First-principles data

[HSE06 hybrid DFT] ordered Sn0.75Ge0.25S0.5Se1.5, ultrathin sheet: calculated band gap = 1.16 eV
[SCAN] Ba3GeO5 (I4/mcm): calculated band gap = 3.46 eV
[DFT (PBE)] GeS2 (P3221), (0001) surface, 9.2 Å film: calculated band gap = 1.56 eV; vs measured: bulk GeS2 (amorphous): optical gap 3.07 eV
[HSEsol] InAlAsBi (R3m), (11-20) surface, 20.1 Å film: calculated band gap = 0.59 eV
[LDA (VWN)] ordered HfS0.5Se1.5 (Pm): calculated band gap = 0.36 eV; vs measured: HfS0.5Se1.5 (alloy, P-3m1): band gap 1.35 eV (300 K, optical absorption edge)
[HSE06@PBE] BiSbSeTe2 (R3m) (remark: doubtful: the gap is so narrow that the bands may be crossed or inverted): calculated band gap = 0.04 eV
[PBE0@PBE] rock-salt LiCl: calculated band gap = 8.62 eV; vs measured: band gap 9.4 eV (NaCl structure)
[DFT (PBE)] ordered Ge0.5Si0.5O2 (P2/c): calculated band gap = 2.81 eV
[r²SCANh] ordered Mg0.5Zn0.5S0.75Se0.25(11-20) surface (P3m1), slab thickness = 9.9 Å: calculated band gap = 3.62 eV
[HSE06 hybrid DFT] ordered AlP0.5As0.5 (R3m): calculated band gap = 2.07 eV
[HSE06@PBE] Sb3Ga3Se6TeS2, ultrathin sheet: calculated band gap = 0.79 eV
[DFT (PBEsol)] ordered In0.5Al0.5 (Pm): calculated band gap = 0.00 eV
[PBE+D3] hexagonal GaTe (P63/mmc), sheet, 1 layer: calculated band gap = 1.44 eV; vs measured: GaTe (P63/mmc): smallest direct gap 1.45 eV (film, optical transmission)
[DFT (PBE)] W3Mo3B2P2 (Amm2): calculated band gap = 0.00 eV
[r2SCAN meta-GGA] wurtzite AlN(10-10) surface (P63mc), slab thickness = 8.1 Å: calculated band gap = 3.04 eV; vs measured: bulk AlN (wurtzite, P63mc): band gap 6.2 eV (298 K)
[r²SCAN+D3(BJ)-ATM] H8AsPF2 (Cm): calculated band gap = 5.70 eV